{"formula": "α-plumbous oxide", "sg": "P4/nmm, No. 129", "case": "-0.5% biaxial strain in the (001) plane", "experiment": "unstrained PbO (P4/nmm): volume = 19.83 Å³/atom (295 K, diffraction)", "xc": "PET-OMat-S+D3(BJ) (machine-learned potential)", "mean atomic volume [Å^3/atom]": 20.0}
{"formula": "HfZr2SiO8", "sg": "C222", "xc": "MACE-MPA-0 (machine-learned potential)", "bulk modulus [GPa]": 177}